When MoRh$_{3}$Ga$_{2}$ (space group P4/mmm, no. 123) is calculated with HSE06, the lowest optical phonon at the zone centre (negative if imaginary) is 98.61 cm⁻¹. We ran PET-OMat-S+D3(BJ) (machine-learned potential) on In$_{3}$Ga$_{3}$S$_{3}$Te$_{2}$Se (space group P31m, no. 157) and found that its formation energy is -0.42 eV per atom. In the lab, GaAl2N3 (alloy, P63mc) shows a band gap of 4.87 eV (film, optical transmittance and reflectance). When GaAl2N3 (space group P3m1) (-3% uniaxial strain along [0001], other dimensions held) is calculated with HSE06, the calculated smallest direct gap is 4.671 eV. When Rh4Bi4Se3S (space group R3) (+0.8% uniaxial strain along [11-20]) is calculated with PBEsol, the energy relative to the unstrained cell is 0.585 meV/atom and the uniaxial stress, positive in tension is 1.156 GPa. When TiIrPtCo (space group Pmmm, no. 47) is calculated with r2SCAN, the formation energy is -0.65 eV per atom. When Mg$_{3}$Zn$_{2}$Se$_{2}$Te$_{3}$ (space group Imm2, no. 44) is calculated with PBEsol, the static dielectric constant is 9.2. We ran r2SCAN+SOC on Sr2ThLi2Se5 (space group C2/m) and found that its hole mass (harmonic mean over directions) is 0.603 m_e. We ran GAM on Sc$_{3}$Au$_{2}$Sn$_{3}$ (space group P-62m, no. 189) and found that its volume is 21.9 Å³ per atom. We ran PBEsol on Ga$_{4}$N$_{3}$As (space group P3m1, no. 156) (-1.5% [1-100] uniaxial strain) and found that its lowest optical phonon at the zone centre (negative if imaginary) is 46.76 cm⁻¹. We ran optB88-vdW on WAlS$_{4}$ (space group C2/m, no. 12) and found that its density of states within about 0.4 eV of the Fermi level is 0.163 states/eV per atom. When KCl$_{2}$F (space group P4/mmm, no. 123) is calculated with PBEsol, the volume is 24.1 Å³ per atom. As measured, ScVO4 (I41/amd) has an optical gap of 3.49 eV (77 K, lowest band of the luminescence excitation spectrum). When scheelite scandium vanadate is calculated with r2SCANh, the calculated band gap is 3.78 eV. When Ga$_{2}$Al$_{2}$N$_{3}$As (space group P3m1, no. 156) (at 20 gigapascals) is calculated with WC, the density of states within about 0.2 eV of the Fermi level is 0.176 states/eV per atom. We ran r2SCAN on Hf$_{4}$AuSnN$_{2}$ (space group P-6m2, no. 187) and found that its volume is 16.2 Å³ per atom. When Be2SeTe (space group I-42d) (+0.75% biaxial strain in the (100) plane) is calculated with PBEsol, the calculated band gap is 2.03 eV. We ran r2SCAN+rVV10 on SnSi$_{5}$P$_{6}$ (space group Cm, no. 8) and found that its hole mass (harmonic mean over directions) is 0.394 m_e, its highest zone-centre vibration of the computed cell is 533.9 cm⁻¹ and its energy of mixing from SnP and SiP in the R3m structure is 22.81 meV/atom. In the lab, CdTe (wurtzite, P63mc) shows a band gap of 1.53 eV (nanostructure, micro-photoluminescence). We ran HSE06 on hexagonal cadmium telluride (at 2 gigapascals) and found that its calculated band gap is 1.71 eV. Experiment gives GaP (F-43m) a volume of 20.24 Å³/atom (diffraction). We ran PBEsol on rock-salt gallium phosphide (space group Fm-3m, no. 225) and found that its volume is 16.5 Å³ per atom. We ran HSE06 on HgAl$_{2}$PbBr$_{4}$ (space group C2/m, no. 12) and found that its calculated band gap is 0.00 eV. We ran SevenNet-0 (machine-learned potential) on CdGe$_{2}$O$_{5}$ (space group C2/c, no. 15) and found that its lowest optical phonon at the zone centre (negative if imaginary) is 50.88 cm⁻¹. We ran PBEsol+DMFT on LiZrRuSb (space group F-43m, no. 216) and found that its largest lasting moment of a d shell in the paramagnet is 0.000 μB and its largest instantaneous moment of a d shell is 1.438 μB. We ran optB88-vdW on TiZrPtSe$_{6}$ (space group P312, no. 149) and found that its hole mass (harmonic mean over directions) is 0.343 m_e. When Ti₈CuRuRh₂ (space group I4/mmm) is calculated with PBEsol, the density of states within about 0.4 eV of the Fermi level is 0.720 states/eV per atom, the shear modulus (Hill average) is 81.33 GPa, the Young's modulus (Hill average) is 210.1 GPa, the elastic constant C11 is 272.9 GPa, the elastic constant C12 is 112.0 GPa and the elastic constant C13 is 128.6 GPa. When Rb2LiMoF6 (space group Fm-3m) is calculated with r2SCAN, the lowest optical phonon at the zone centre (negative if imaginary) is 99.18 cm⁻¹. We ran HSE06 on Mg$_{6}$Ir$_{2}$Cu (space group P-3m1, no. 164) and found that its density of states within about 0.2 eV of the Fermi level is 0.363 states/eV per atom. When NaAgSeTe$_{2}$ (space group C2/c, no. 15) is calculated with r2SCAN, the formation energy is -0.32 eV per atom. When Pb4SSe2Te (space group P4/mmm) (+1% biaxial strain in the (001) plane) is calculated with TASK, the calculated smallest direct gap is 1.063 eV. We ran PET-OMAD-S (machine-learned potential) on AlBNP (space group P3m1, no. 156) (-1.5% isotropic strain within the (0001) plane) and found that its volume is 11.1 Å³ per atom. We ran PBEsol+U on BaPdO$_{3}$ (space group P6$_{3}$/mmc, no. 194) (remark: doubtful: the cell is unstable against strain in DFT) and found that its elastic constant C11 is 144.8 GPa, its elastic constant C12 is 56.59 GPa, its elastic constant C13 is 36.93 GPa, its elastic constant C33 is 210.8 GPa and its elastic constant C44 is -17.20 GPa. We ran PBEsol on Pb5S2Se3 (space group R3m) and found that its mean electron effective mass is 0.38 electron masses. We ran PET-OMat-S+D3(BJ) (machine-learned potential) on Ga2Al3As5 (space group I-4m2) and found that its formation energy is -0.36 eV per atom. When Ir$_{2}$CoAl$_{3}$ (space group P-3m1, no. 164) is calculated with HSE06, the density of states within about 0.2 eV of the Fermi level is 0.208 states/eV per atom.